DFT results

Fe2Ni (space group Fd-3m, No. 227) by EAM (force field) => cell volume per atom 12.3 A^3/atom
K2HgSnSe4 (space group I-42m), -3% biaxial strain in the (001) plane by PBEsol+D3(BJ) => cell volume per atom 24.6 A^3/atom [measured: unstrained K2HgSnSe4 (I-42m): volume = 28.27 Å³/atom (diffraction)]
Ag4LaY (space group F-43m, No. 216) by mBEEF => cell volume per atom 22.3 A^3/atom
CdHg6Se5Te2 (space group R3m) by N12 => cell volume per atom 31.1 A^3/atom
Ba2SeTe (space group P4/mmm, No. 123) by r2SCAN meta-GGA => cell volume per atom 40.5 A^3/atom
In6NP5 (space group P3m1, No. 156) by HSE06 hybrid DFT => cell volume per atom 23.9 A^3/atom
BaLuIn2 (space group P4/mmm, No. 123) by r2SCAN meta-GGA => cell volume per atom 30.8 A^3/atom
Nb2Cr3Co (space group R-3m, No. 166) by HSE06 hybrid DFT => cell volume per atom 13.2 A^3/atom